Calculated properties

- KCaCuH4 (P21/m): r2SCAN meta-GGA r2SCAN-calculated gap in the absence of spin-orbit effects 2.93 eV
- ordered InBr0.6Cl0.4 (C2/m): r2SCAN meta-GGA r2SCAN-calculated gap in the absence of spin-orbit effects 1.24 eV
- Na3TaSeS3 (R3m): r2SCAN meta-GGA r2SCAN-calculated gap in the absence of spin-orbit effects 3.43 eV
- zincblende InAs: r2SCAN meta-GGA r2SCAN-calculated gap in the absence of spin-orbit effects 0.15 eV [measured: band gap = 0.36 eV]
- ordered In0.125Ga0.875As (F-43m): r2SCAN meta-GGA r2SCAN-calculated gap in the absence of spin-orbit effects 0.68 eV
- K2HBO2 (Cmc21): r2SCAN meta-GGA r2SCAN-calculated gap in the absence of spin-orbit effects 5.22 eV
- CaTi(PO4)2 (C2/m): r2SCAN meta-GGA r2SCAN-calculated gap in the absence of spin-orbit effects 2.77 eV
- C16H24Br2N4O2S2 (P-1): r2SCAN meta-GGA r2SCAN-calculated gap in the absence of spin-orbit effects 3.48 eV
- CoVO4 (C2/m): r2SCAN meta-GGA r2SCAN-calculated gap in the absence of spin-orbit effects 1.30 eV
- ZrCe4O10 (R-3m): r2SCAN meta-GGA r2SCAN-calculated gap in the absence of spin-orbit effects 2.03 eV
- C5H13N3O4S (P-1): r2SCAN meta-GGA r2SCAN-calculated gap in the absence of spin-orbit effects 3.42 eV
- GaZnPS (R3m): r2SCAN meta-GGA r2SCAN-calculated gap in the absence of spin-orbit effects 2.28 eV